Computed values

Crystal	Symmetry	Case	Theory	Remark	Result	experimental value
AlB2-type CrB2	P6/mmm	-	HSE	-	N(E) within ~0.4 eV of EF 0.180 states/eV per atom; spin polarisation of the electronic states near the Fermi level 15.36 %; largest local spin magnetic moment μ_spin 2.434 μ_B	ordered moment 0.5 μB (hexagonal C32 (AlB2-type), single crystal, for Cr, neutron scattering)
monoclinic Lu2Si2O7 (lutetium disilicate)	C2/m	-	DFT-LDA	-	computed band gap Eg 4.63 eV	optical gap 7.15 eV (10 K, exciton peak in synchrotron VUV luminescence excitation)
rhombohedral CaSb2TiO6	R3	-	HSE06+BSE	-	ground-state direct-exciton binding energy 0.740 eV; optical gap (lowest bright exciton) 3.318 eV; n at 589 nm including e–h interaction 2.492	-
hexagonal Mg-Al compound Mg2Al	P6_3/mmc	-	r²SCAN	-	formation energy per atom 0.05 eV atom⁻¹	-
cubic lanthanum palladium antimonide (LaPdSb)	F-43m	-	PET-OMAD-S (machine-learned potential)	-	G_Hill 29.98 GPa; Hill Young's modulus EH 80.57 GPa; C11 141.6 GPa; C12 58.18 GPa; C44 23.97 GPa; Poisson's ratio from the Hill-averaged bulk and shear moduli 0.344	-
trigonal Ba-Pt compound Ba2Pt3	P-3m1	-	GGA-PBEsol	-	atomic volume 33.1 A^3/atom	-
rhombohedral magnesium cadmium zinc oxide (MgCd2Zn2O5)	R3m	-	GGA-PBEsol	-	bulk modulus K 118 GPa	-
trigonal magnesium cadmium zinc selenide (Mg2CdZn3Se6)	P3m1	-	r²SCAN	-	atomic volume 20.1 A^3/atom	-
orthorhombic YSeI	Pmmn	-	HSE06+D3	-	lowest Γ-point phonon frequency excluding acoustic modes (imaginary reported as negative) 41.11 cm⁻¹	-
orthorhombic IrSbS	Pca2_1	-	PET-OMAD-S (machine-learned potential)	-	atomic volume 18.3 A^3/atom	volume 18.23 Å³/atom (diffraction)
tetragonal Ru-Rh-Pt compound RuRh3Pt4	P4/mmm	-	GGA-PBEsol	doubtful: the cell is unstable against strain in DFT	C11 283.3 GPa; C12 337.9 GPa; C13 190.2 GPa; C33 567.5 GPa; C44 175.5 GPa	-
cubic Ta-Mn-Ir-Al compound TaMnIrAl	F-43m	-0.75% uniaxial strain along [111]	PBEsol+DMFT	-	largest long-lived d-shell local moment in the paramagnetic state 0.079 μ_B; instantaneous d-shell moment (maximum over sites) 1.700 μ_B	-
hexagonal calcium palladium copper phosphide (Ca2PdCuP2)	P-6m2	-	rVV10	-	N(E) within ~0.2 eV of EF 0.265 states/eV per atom	-
trigonal ordered WS1.5Se0.5	P3m1	-	DFT-LDA	-	computed min. direct gap 1.468 eV	-
monoclinic Ca-Re-Ni compound Ca2ReNi2	C2/m	on the lattice of Ca2MnNi2	HSE	-	N(E) within ~0.4 eV of EF 0.669 states/eV per atom	-
Sc4Sb2AsTe	Cmmm	-	optB88-vdW	-	N(E) within ~0.2 eV of EF 0.349 states/eV per atom	-
trigonal RbCaSbCl6	P312	-	r²SCAN	-	effective mass of electrons 1.27 m_0	-
orthorhombic SrO2 (strontium dioxide)	Cmcm	+1% biaxial strain in the (001) plane	DD-RSH-CAM	-	computed min. direct gap 7.543 eV	-
BaY2Se3	P-3m1	-	MACE-MPA-0 (machine-learned potential)	without LO-TO splitting	ω_max(Γ) 175 cm⁻¹	-
trigonal SrRuTeO6	P312	-2.4% uniaxial strain along [0001]	HSE	-	computed band gap Eg 1.90 eV	-
hexagonal ZrN (zirconium mononitride)	P-62m	-1.2% biaxial strain in the (0001) plane	HSE	-	computed band gap Eg 0.00 eV	unstrained ZrN (phase not stated): band gap 0 eV (metallic, no gap)
trigonal Sc-La-Al compound Sc3LaAl8	P3m1	-	r²SCAN	-	mass density 3.530 g/cm³; avg. NN distance rNN 2.836 Å; unit-cell edge length a 5.415 Å; c lattice constant 9.069 Å; average distance from the Sc site to its 16 nearest neighbors 3.222 Å	-
tetragonal In5P2Bi3	I-4m2	-	DFT-LDA	-	N(E) within ~0.2 eV of EF 0.075 states/eV per atom	-
tetragonal Ba-Cd-Pt-Ga compound BaCdPt2Ga	I-4m2	-	r²SCAN	without LO-TO splitting	ω_max(Γ) 162 cm⁻¹	-
cubic Zn-Pt-Sn compound Zn3PtSn8	Pm-3m	-	HSE	doubtful	N(E) within ~0.4 eV of EF 0.452 states/eV per atom	-
rock-salt HfN	Fm-3m	+2.4% uniaxial strain along [111]	LAK	-	atomic volume 11.9 A^3/atom	unstrained HfN (Fm-3m): volume 11.53 Å³/atom (diffraction)
trigonal strontium tin fluoride (SrSnF6)	P312	+3.6% shear strain between [11-20] and [1-100]	HLE17	-	computed band gap Eg 6.71 eV	-
tetragonal iron cobalt aluminum carbide (FeCo2AlC)	P4/mmm	+1% biaxial strain in the (100) plane	HSE	-	atomic volume 10.9 A^3/atom	-
hexagonal Y2O3 (yttrium(III) oxide)	P6_3/mmc	-	r2SCAN+D3(BJ)	-	atomic volume 15.1 A^3/atom	Y2O3 (Ia-3): volume 14.87 Å³/atom (diffraction)
tetragonal SrAl2S4 (strontium thioaluminate)	I422	-	optB88-vdW	-	atomic volume 23.5 A^3/atom	-
trigonal TiMo3S6Te2	P3m1	-	r2SCAN+D3(BJ)	-	formation energy per atom -0.92 eV atom⁻¹	-
monoclinic WMo2STe3Se2	Cm	-3% biaxial strain in the (001) plane	HSE	-	computed band gap Eg 1.33 eV	-